Computed values

1. I4 Rb1 Tl3 (Pm-3m): r2SCAN+rVV10 calculated energy gap 2.38 eV
2. Be1 Si1 Zr1 (P63/mmc): PBEsol with the coupling to phonons electronic specific heat coefficient γ 1.17 mJ/(mol K²)
3. Ba2 Cu2 Ga1 (R-3m): DFT-r2SCAN ρ 5.04 g/cm3, energy of cohesion 3.14 eV/atom
4. elpasolite cesium sodium scandium chloride: DFT-HSE06 calculated energy gap 5.55 eV
5. Rb2NiCl6 (Fm-3m): r2SCAN+rVV10 ρ 3.26 g/cm3, formation energy with respect to competing phases -10 meV per atom, energy of cohesion 3.11 eV/atom
6. Y2Ge2Te (R-3m): r2SCAN+rVV10 enthalpy of formation -1.04 eV/atom
7. Lu1 Mg1 Sn1 (I4/mmm): r2SCAN+rVV10, for the best-conducting or the mean polarisation (remark: above a zero of ε1 at 1.49 eV that is too damped to count) lowest plasmon energy (best-conducting or mean polarization) 14.06 eV
8. La6InGa (P4/mmm): DFT-PBEsol calculated energy gap 0.00 eV
9. CsK2TbCl6 (R3): PBEsol, for one domain at 0 K abs(d33) 19.8 pC/N
10. Mg2Si (dimagnesium silicide) (Fm-3m): DFT-r2SCAN calculated energy gap 0.45 eV [experiment: band gap 0.77 eV (extrapolated to 0 K)]
11. Ca1 Hg1 Li2 (Fm-3m): r2SCAN+rVV10 spectral width of the hyperbolic region 0.00 eV, metric chroma (C*) 18, CIELAB lightness 78, CIE a* 0.00, CIE b* 18, smallest eigenvalue of the plasma frequency tensor 4.82 eV
12. YScCl3 (C2/m), gap: own, wavelength: 1550, thickness: 500: r2SCAN+rVV10 calculated optical absorption edge minus bandgap 0.10 eV, difference in optical absorption threshold between polarizations 0.06 eV, linear absorption coefficient at a wavelength of 1550 nm 0.00 per μm, theoretical maximum solar cell efficiency for a film 500 nm thick 26.6 %, index of refraction at 1550 nm 3.27, birefringence Δn at 1550 nm 0.295
13. Bi1 In1 Se2 Te1 (P63mc): HSE06+D3 cell volume per atom 27.3 Å³/atom
14. Ca1 Co4 Sc1 Si4 (P4/mmm): DFT-r2SCAN net spin moment 0.00 μ_B/atom
15. ilmenite-type zinc metagermanate (R-3): evGW0 calculated energy gap 5.01 eV
16. Bi2WO6 (bismuth tungsten oxide) (Pca21): r2SCAN, averaged at 300 K mean hole effective mass mh* 4.34 m_e